Simulation summary

[DFT (r2SCAN)] Cr3ReN (P4/mmm): mass per unit volume = 10.32 g/cm³, decomposition energy (negative if stable) = 82 meV per atom, cohesive energy = 4.82 eV/atom, density of states at the Fermi energy = 0.44 per eV per atom
[DFT (r2SCAN)] Mo4Ir15P (R-3m): enthalpy of formation = -0.21 eV/atom
[DFT (PBE)] α-FeO(OH): net magnetization = 0.00 μB/atom
[r2SCAN+U+rVV10] KCr2F6 (I-4m2, #119): enthalpy of formation = -2.95 eV/atom
[r2SCAN+U+rVV10] FeMoO4Br (Imm2): net magnetization = 0.00 μB/atom
[DFT (r2SCAN)] CaRu2O6 (P-31m): net magnetization = 0.00 μB/atom
[r2SCAN+rVV10] LiU3Sb5 (P63/mcm): enthalpy of formation = -0.62 eV/atom
[PBEsol+DMFT at 600 K, paramagnetic] Ba3CrO5 (I4/mcm, #140), double counting: following, kelvin: 600: PM-phase electronic gap within DMFT = 1.4 eV, maximum persistent local moment μ_loc (one Cartesian component, paramagnetic DMFT) = 1.8 Bohr magnetons, max. local √⟨m_z²⟩ (DMFT) = 2.21 Bohr magnetons
[r2SCAN+rVV10] BaCd2P2 (P-3m1, #164): volume per atom = 25.3 Å³/atom
[DFT (r2SCAN)] UFeNi (Imma): net magnetization = 0.19 μB/atom
[DFT (r2SCAN)] LaEuAlO4 (I4mm, #107): enthalpy of formation = -3.44 eV/atom
[DFT (PBE)] CsCl-type LaTl (Pm-3m): volume per atom = 31.9 Å³/atom; vs measured: volume = 30.49 Å³/atom (diffraction)